Calculated properties

Within SevenNet-l3i5 (machine-learned potential), MgCd₂Zn₂Te₅ (Imm2) is found to have a Voigt–Reuss–Hill shear modulus of 14.56 GPa, a Hill-averaged Young's modulus of 38.70 GPa, a Poisson's ratio (Voigt–Reuss–Hill average) of 0.329, a polycrystalline P-wave velocity of 3.350 km s⁻¹, a polycrystalline transverse sound velocity of 1.691 km s⁻¹ and a ΘD (elastic) of 175.6 K. Within GGA-PBE, Zn₅S₃SeTe (Imm2) is found to have an average volume per atom of 22.6 Å3/atom. Within WC, wurtzite InSb (112̄0) (P6₃mc) (d_slab = 11.4 Å) is found to have an IP of 4.71 eV. Measurements on InSb (F-43m) find an ionisation energy of 4.77 eV. A freestanding sheet of orthorhombic WTe₂ (1 monolayer) was studied in PET-OMat-S (machine-learned potential) (remark: doubtful: it includes the strain energy of another functional's geometry), where its formation energy from the elements equals -0.09 eV per atom. Within GGA-PBEsol, PdSbSe (P213) is found to have an electronic density of states near the Fermi level (within about 0.4 eV) of 0.405 states/eV per atom. Within MS2, the point defect Vac_{Sb}× (next to 3 Al and 1 Ga) in Ga₂AlAsSb₂ (P3m1) (24-atom supercell, referenced to the pure elements) (remark: doubtful: it includes the strain energy of another functional's geometry) is found to have a formation energy of 3.39 eV. WCoMo2 (C2/m) was studied in EAM (force field), where its incompressibility equals 216 GPa. The point defect In_{Sc}× in Sc₃InN₄ (Pm3̄m) (32-atom supercell, referenced to the pure elements) was studied in r²SCAN, where its formation energy equals 4.57 eV. VGe₂ (P6₂22) was studied in GGA-PBEsol, where its a equals 4.758 Å, its unit-cell parameter c equals 6.557 Å, its ρ equals 7.602 g/cm^3, its mean nearest-neighbour distance equals 2.581 Å and its closest atom–atom distance equals 2.580 Å. In the lab, it shows a = 4.806, c = 6.634 Å (C40 (CrSi2 type), metastable, synthesized at high pressure, X-ray powder diffraction). c-ZrO₂ was studied in r2SCAN+rVV10, where its average volume per atom equals 10.9 Å3/atom. In the lab, it shows a volume of 11.34 Å³/atom (diffraction). Within LDA, a freestanding sheet of Bi₃Se₄ (R3̄m) (2-layer) (remark: doubtful) is found to have a cleaving energy of 0.39 J/m². Within HSE06@PBE, the (010) surface of AlGaAs2 (Cm) (7.9 Å film) is found to have an electron affinity (EA) of 3.51 eV. The point defect Vac_{Si}× (site 1 of 5) in GeSi₇ (Amm2) (32-atom host supercell, Si-rich regime) was studied in GGA-PBE (remark: doubtful: it includes the strain energy of another functional's geometry), where its formation energy equals 2.67 eV. A freestanding sheet of H₂CrO₂ (Cmc2₁) (1 monolayer) was studied in rVV10 (remark: not the ground state; doubtful: the gap is so narrow that the bands may be inverted), where its electron effective mass m* equals 0.66 m₀. Within AM05, SrAu5 (P6/mmm) is found to have an electronic density of states near the Fermi level (within about 0.4 eV) of 0.346 states/eV per atom. Within MEAM (force field), FePd (112̄0) (R3̄m) (d_slab = 6.8 Å) is found to have a surface formation energy of 2.03 J/m².